Simulation summary

beta-TeO₃, point defect Mn_Te, 6.25% Mn-doped by HSE06 -> theoretical widest band gap in the vicinity of the Fermi level 1.778 eV, theoretical energy gap between occupied and unoccupied states 0.552 eV, net spin magnetization integrated over the cell 1 Bohr magnetons, maximum local spin moment 2.589 Bohr magnetons; vs measured: undoped TeO3 (R-3c): band gap 3.1 eV (reanalysis of a published diffuse reflectance spectrum)
ordered ZnSnAs₀.₂₅P₁.₂₅Sb₀.₅ (space group P1) by r2SCAN -> formation enthalpy -0.2 eV per atom
Ni₁₂Ca₂P₇ (space group P6̄), point defect Sr_Ca (15-fold site), 1/4 substitution by r2SCAN -> near-Fermi-level density of states (DOS, window half-width ≈ 0.4 eV) 0.538 states/eV per atom
TiAl3-type Pd3In (space group I4/mmm), Lu substituting for Pd (site 1 of 2), 16.7% Lu by optB88-vdW -> near-Fermi-level density of states (DOS, window half-width ≈ 0.4 eV) 0.404 states/eV per atom
chalcopyrite ZnSnAs2 (space group I-42d), Pb substituting for Sn, 1 in 8 by SG4 -> ΔE_sub 0.7 eV
YSeF (space group P6₃/mmc), (112̄0)-oriented surface, 5.9 Å thick film by rev-vdW-DF2 -> ionization potential (IP) 6.1 eV
Y₂CaSe₄ (space group Imma), (110)-oriented surface, 14.5 Å thick film by r2SCAN -> ionization potential (IP) 5.4 eV
Hf2Ti2BiSb (space group I4mm), In substituting for Sb, 1 in 5 by PBEsol -> near-Fermi-level density of states (DOS, window half-width ≈ 0.4 eV) 0.699 states/eV per atom
Ti₂SiSb₃ (space group P4̄m2), point defect Bi_Sb (9-fold site), 1/12 substitution by r2SCAN -> ΔE_sub 0.5 eV
CaY2Al9 (space group R-3m) by BLYP -> near-Fermi-level density of states (DOS, window half-width ≈ 0.4 eV) 0.463 states/eV per atom
AgPt₂Se₄ (space group I4₁/amd) by PBEsol -> lattice parameter a 7.563 angstrom, unit-cell parameter c 10.66 angstrom
CuBS₂ (space group I4̄2d), point defect Hg_Cu, 1/8 substitution by PBEsol -> ΔE_sub 3.0 eV
rhombohedral perovskite AlBiO₃, point defect Sb_Bi, 25% Sb-doped by HSE06 -> theoretical widest band gap in the vicinity of the Fermi level 3.911 eV, theoretical energy gap between occupied and unoccupied states 3.911 eV
Al₆Cu₇ (space group R3̄m) by r2SCAN -> lattice parameter a 4.851 angstrom, unit-cell parameter c 25.27 angstrom, density 5.870 g/cm^3, average nearest-neighbor distance ⟨dNN⟩ 2.495 angstrom, closest atom–atom distance 2.413 angstrom
Ni₂HfSi₂ (space group I4/mmm), point defect Mn_Si, 1/10 substitution by PBEsol -> near-Fermi-level density of states (DOS, window half-width ≈ 0.4 eV) 0.618 states/eV per atom, spin polarization near EF 1.72 %, net spin magnetization integrated over the cell 1.849 Bohr magnetons, maximum local spin moment 1.991 Bohr magnetons
Ag₃Pd₂Mg₃ (space group P6̄2m), point defect Cd_Mg, 1/9 substitution by PBEsol -> ΔE_sub 0.4 eV
TiBaO₃ (space group Amm2), point defect As_Ti, 1/6 substitution by MS1 -> maximum local spin moment 0.261 Bohr magnetons
ordered Hf₀.₅Ti₀.₅Ni₂ (space group F4̄3m), neutral point defect Ti_Ni, 24-atom host supercell by MS0 -> near-Fermi-level density of states (DOS, window half-width ≈ 0.4 eV) 0.937 states/eV per atom
SnAu₂In₂ (space group P2₁/m) by HSE06 -> near-Fermi-level density of states (DOS, window half-width ≈ 0.2 eV) 0.286 states/eV per atom
GeSi₅ (space group P6̄m2), neutral point defect V_Si (site 2 of 5), 48-atom supercell, Ge-rich conditions by WC (remark: doubtful: it includes the strain energy of another functional's geometry) -> formation energy 2.5 eV
MoCo3Al2 (space group P4/mmm) by EAM (force field) (remark: doubtful: it relaxed to a cell whose proportions differ from the given one's by over 8%) -> lowest zone-centre optic mode frequency (negative when imaginary) 90.56 cm^-1
AgSrBa₂ (space group Pnma), (100)-oriented surface, 8.5 Å thick film by r²SCAN+SOC (remark: doubtful: it includes the strain energy of another functional's geometry) -> surface energy 0.4 J/m^2
SnTiBa₂O₆ (space group Pmm2) by LC-ωPBE -> theoretical widest band gap in the vicinity of the Fermi level 9.230 eV, theoretical energy gap between occupied and unoccupied states 9.230 eV
Ni₃Si₄ (space group R3̄m), (112̄0)-oriented surface, 3.6 Å thick film by r2SCAN -> average nearest-neighbor distance ⟨dNN⟩ 2.287 angstrom, film thickness t from the outermost nuclear positions 2.187 angstrom, closest atom–atom distance 2.246 angstrom
ordered Hf₂Ge₀.₅Si₀.₅ (space group P4/mcc), (101)-oriented surface, 6.1 Å thick film by PBEsol -> near-Fermi-level density of states (DOS, window half-width ≈ 0.2 eV) 0.893 states/eV per atom
Ca5As4P4 (space group C2/m), (010) surface, 12.1 Å film by HSE06 -> average nearest-neighbor distance ⟨dNN⟩ 2.497 angstrom, film thickness t from the outermost nuclear positions 10.12 angstrom, closest atom–atom distance 2.180 angstrom
CoMo₂W₂ (space group Cm) by PBEsol -> compression modulus 276 GPa
CdBaS₂ (space group Pnma), (001)-oriented surface, 13.8 Å thick film by r2SCAN (remark: doubtful: it includes the strain energy of another functional's geometry) -> surface energy 0.6 J/m^2
AuTi₄AsN₂ (space group P6̄m2), point defect Ge_As, 1/4 substitution by PET-OMAD-S (machine-learned potential) -> ΔE_sub 0.3 eV
ordered Mg₀.₂₅Zn₀.₇₅S (space group Pmm2), point defect In_Mg, 1/4 substitution by PBEsol -> net spin magnetization integrated over the cell 0.923 Bohr magnetons, maximum local spin moment 0.227 Bohr magnetons
Sr₆SeTe₅ (space group C2/m), point defect Bi_Te (site 1 of 3), 1/15 substitution by AM05 -> net spin magnetization integrated over the cell 1.001 Bohr magnetons, maximum local spin moment 0.304 Bohr magnetons
In₆PtSr₂ (space group P3̄m1), (0001)-oriented surface, 12.6 Å thick film by HSE06 -> WF 4.1 eV